DFT results

Formula, Space group, System, measured, Functional, Remark, Result
Cu2In2Se3S, C2, -, -, DFT-PBEsol, -, arithmetic mean of the Voigt and Reuss shear moduli 23.68 GPa; Hill Young's modulus EH 63.46 GPa; highest phonon frequency at q = 0 for the cell used in the calculation 294.5 cm^-1; CuInSe2–CuInS2 mixing energy (I-42d endmembers as reference) 1.473 meV per atom; ν_VRH 0.340; longitudinal sound speed in the polycrystalline material 4.176 km/s
PbSnSSe, "P21/m, #11", "neutral Sn-site vacancy (V_{Sn}), 32-atom host supercell", -, DFT (LDA), -, theoretical largest eigenvalue gap in the neighborhood of the Fermi level 0.438 eV; theoretical gap between the highest occupied and lowest unoccupied levels 0.000 eV
KAgInCl6, C2, "(100) surface, 13.8 Å film", -, DFT-PBEsol, -, surface energy per unit area 0.1 J/m^2
AgNbO3, P21/c, -, AgNbO3 (phase not stated): band gap 2.7 eV, hybrid DFT (HSE06), -, theoretical band gap 3.1 eV
Sr4SSe3(010), "P2/c, #13", t_film = 8.7 Å, -, r2SCAN+D3(BJ)-ATM+SOC, doubtful: it includes the strain energy of another functional's geometry, surface energy per unit area 0.9 J/m^2
BaPt2In(10-10), "P63/mmc, #194", t_film = 8.0 Å, -, r2SCAN+SOC, doubtful: it includes the strain energy of another functional's geometry, surface energy per unit area 1.2 J/m^2
MnPSe4, "C2/m, #12", -, -, DFT (LDA), -, "near-Fermi-level density of states (DOS, window half-width ≈ 0.4 eV) 0.336 states/eV per atom; DOS spin polarization near EF 3.68 %; largest on-site spin moment 3.038 μB"
Sc6Rh5Ge, Immm, -, -, DFT-PBEsol, -, formation enthalpy -0.9 eV atom⁻¹
Ca2HgBr6, "C2/m, #12", "2D sheet, 3-layer stack", -, HSE12s+SOC, -, valence band maximum below the vacuum level 7.9 eV
ZrPtSi, "P31m, #157", "Bi incorporated on the Si sublattice (Bi_{Si}) (next to 3 Pt and 6 Zr), 1 out of 9", -, BEEF-vdW, -, energy of substitution 2.8 eV
cristobalite-type GeO2, "P41212, #92", "Nb incorporated on the Ge sublattice (Nb_{Ge}), 1 out of 8", -, DFT (r2SCAN), doubtful, energy of substitution -1.2 eV
InSb2S4Cl, "C2/m, #12", -, "volume 24.32 Å³/atom (293 K, diffraction)", rev-vdW-DF2, -, average volume per atom 24 Å³ per atom